compound & space group & system & method & volume [Å3/atom] & measured \\
\hline
zinc-blende SeZn & F4̄3m, #216 & -1.2% uniaxial strain along [110] & DFT (PBE) & 23.4 & unstrained SeZn (F-43m): volume 22.76 Å³/atom (diffraction) \\
tetragonal Ba₂O₆SnTi & P4/mmm, #123 & at 4 GPa & rigid-ion Morse (force field) & 13.1 & - \\
MoPdSi & F-43m & - & DFT (r2SCAN) & 17.2 & - \\
monoclinic BiCo₂Sn & P2₁, #4 & at 4 GPa & DFT (PBE) & 17.0 & - \\
monoclinic CHf₄N₃ & C2/m, #12 & C2/m order with 42% unlike pairs & DFT (PBEsol) & 11.5 & - \\
InGaN2 & P-4m2 & +1% uniaxial strain along [110] & PET-OMAD-S (machine-learned potential) & 13.4 & - \\
PtPd & Pm-3m & - & SevenNet-l3i5 (machine-learned potential) & 15.7 & - \\
monoclinic Co₃GeNiSi & Pm, #6 & +3% biaxial strain in the (010) plane & PET-OMat-S (machine-learned potential) & 11.5 & - \\
β-NaFeO2-type GeN₂Zn & - & - & DFT (PBEsol) & 11.3 & volume 11.40 Å³/atom (diffraction) \\
B20 CoSi & - & +2% uniaxial strain along [001] & GFN1-xTB (tight binding) & 11.6 & - \\
AlB2-type B₂Sc & - & -1.5% uniaxial strain along [1-100] & optB86b-vdW & 9.9 & unstrained B2Sc (P6/mmm): volume 10.08 Å³/atom (diffraction) \\
trigonal Ag₂PdSn & P3m1, #156 & at 8 GPa & optB88-vdW & 17.9 & - \\
orthorhombic Hf₂MoO₈Zr & Amm2, #38 & - & PET-OMat-S (machine-learned potential) & 11.0 & - \\
orthorhombic ordered Zr₀.₅Ti₀.₅Si & Pmmm, #47 & - & DFT (PBEsol) & 15.8 & - \\
tetragonal MoO₇Sr₃Ti & I4mm, #107 & +2% biaxial strain in the (100) plane & PET-OMat-S (machine-learned potential) & 14.1 & - \\
rhombohedral Sb & R-3m & -0.75% biaxial strain in the (10-10) plane & PET-OMat-S (machine-learned potential) & 31.8 & unstrained Sb (R-3m): volume 30.14 Å³/atom (diffraction) \\